Calculated properties

Crystal & Space group & Case & Method & Remark & Result & measured \\
\hline
ScSbSeTe2 & - & sheet & HSE & doubtful & electron affinity 4.03 eV & - \\
CaMg2Bi2 & P-3m1 & - & r²SCAN & - & volume 30.1 Å3/atom & volume = 29.57 Å³/atom (173 K, diffraction) \\